First-principles data

We ran rMS-RPBEl on Ba2SrSc (space group F-43m) and found that its V/N is 49.4 A^3/atom.
We ran PET-OMAD-S (machine-learned potential) on RbPbIrH6 (space group P3m1) and found that its stiffness matrix element C44 is 28.27 GPa, its ν_VRH is 0.191, its polycrystalline longitudinal sound velocity is 2.886 km/s, its speed of sound (shear waves, polycrystal) is 1.784 km/s and its Debye temperature from elastic wave velocities is 239.5 K.
When BaIrRhP2 (space group I-4m2) is calculated with r2SCAN, the density of states N(E) averaged over approximately EF ± 0.2 eV is 0.506 states/eV per atom, the isotropically averaged Drude plasma energy is 4.269 eV, the free-carrier plasma energy in the ab plane is 4.413 eV, the free-carrier plasma energy in the c direction is 3.965 eV, the mean ρ0 × λ over crystal directions is 15.07 10⁻¹⁶ Ω m² and the resistivity–mean free path product in the basal plane is 14.22 10⁻¹⁶ Ω m².
We ran PET-OMat-S (machine-learned potential) on Hf2AlSiGe (space group Imm2) and found that its GH is 65.36 GPa, its E_Hill is 167.5 GPa, its ν_VRH is 0.281, its polycrystalline longitudinal sound velocity is 4.821 km/s, its speed of sound (shear waves, polycrystal) is 2.659 km/s and its Debye temperature from elastic wave velocities is 340.4 K.
When Ca3As2P (space group P-62m) is calculated with TM, the V/N is 25.1 A^3/atom.
As measured, SiSe2 (Ibam) has a = 5.76, b = 6.03, c = 9.76 Å (diffraction, on the paper's own axes). As measured, SiSe2 (Ibam) at ambient pressure has a density of 3.65 g/cm³. When orthorhombic SiSe2 (space group Ibam) (at 2 GPa) is calculated with r²SCAN+D3(BJ), the a is 5.712 Å, the lattice constant c is 5.762 Å, the mass per unit volume is 4.111 g/cc, the mean NN distance is 2.271 Å, the minimum first-shell distance around Si is 2.271 Å and the maximum first-shell Si–neighbour separation r_max is 2.271 Å.
When BiCuOS (bismuth copper oxysulfide) (space group P4/nmm) is calculated with HSE06, the E_form is -0.71 eV atom⁻¹.
When Cu2CoI4 (space group I-42m) is calculated with HISS, the V/N is 32.0 A^3/atom.
When anti-CdI2-type Ti2O (space group P-3m1) (+1.5% shear strain between [11-20] and [1-100]) is calculated with r2SCAN, the softest optical mode frequency at q = 0 (negative if unstable) is 166.5 cm-1.
When CoPtSi2 (space group Pmc21) is calculated with PET-OMat-S (machine-learned potential) (remark: without LO-TO splitting), the top zone-centre optical mode is 408 cm-1.
We ran WC on HfZrN2O (space group I4mm) (remark: doubtful) and found that its reciprocal of the direction-averaged inverse hole effective mass is 0.577 m_e.
We ran MS-B86bl on Sc2SiS (space group R-3m) and found that its density of states N(E) averaged over approximately EF ± 0.2 eV is 0.280 states/eV per atom and its Fermi-surface average of vF is 4.765 10⁵ m/s.
We ran LDA on Mg2Cd2Zn2Te5Se (space group Pm) (remark: doubtful: it includes the strain energy of another functional's geometry) and found that its E_form is -0.56 eV atom⁻¹.
We ran HSE06 on RuGe (space group Pnma) and found that its V/N is 14.5 A^3/atom.
When Zr3CuGa5 (space group P-62m) is calculated with PBEsol, the stiffness matrix element C33 is 188.7 GPa, the stiffness matrix element C44 is 80.12 GPa, the ν_VRH is 0.308, the polycrystalline longitudinal sound velocity is 5.062 km/s, the speed of sound (shear waves, polycrystal) is 2.666 km/s and the Debye temperature from elastic wave velocities is 347.1 K.
When ordered Ge0.5Si0.5C (space group R3m) (-1% strain applied along the [0001] axis) is calculated with PET-OMAD-S (machine-learned potential), the V/N is 11.4 A^3/atom.
Experimentally, unstrained FeGe (cubic B20, P213) has a saturation moment per atom of 0.5 μB. We ran AM05+SOC on kagome iron germanide ((10-10) plane strained biaxially by -3%) and found that its net magnetic moment μ is 0.62 μ_B/atom.
When SrPt2GeAl (space group I-4m2) is calculated with HSE03 (remark: without LO-TO splitting), the top zone-centre optical mode is 274 cm-1.
We ran r²SCAN+rVV10 on Ni3Cu2 (space group R-3m) (at 8 gigapascals) and found that its calculated energy gap is 0.00 eV.
When AgGeTaO5 (space group C2/c) is calculated with r2SCAN, the E_form is -2.07 eV atom⁻¹.
We ran B1WC on RbMgBi (space group P4/nmm) ((110) plane strained biaxially by -0.75%) and found that its calculated min. direct gap is 1.217 eV, its elastic strain energy is 0.668 meV/atom and its mean in-plane normal stress in the tension-positive convention is -0.354 GPa.
We ran HSE06 on ZrZn2Si (space group P4/mmm) (with the lattice vectors of TiZn2Si) and found that its density of states N(E) averaged over approximately EF ± 0.2 eV is 0.178 states/eV per atom and its Fermi-surface average of vF is 10.40 10⁵ m/s.
We ran r²SCAN+D3(BJ)-ATM on Sc2ZrGaC (space group P4/mmm) and found that its density of states N(E) averaged over approximately EF ± 0.2 eV is 0.372 states/eV per atom.
We ran PET-OMat-S+D3(BJ) (machine-learned potential) on Mg2SnGeN4 (space group Pmn21) and found that its E_form is -0.62 eV atom⁻¹.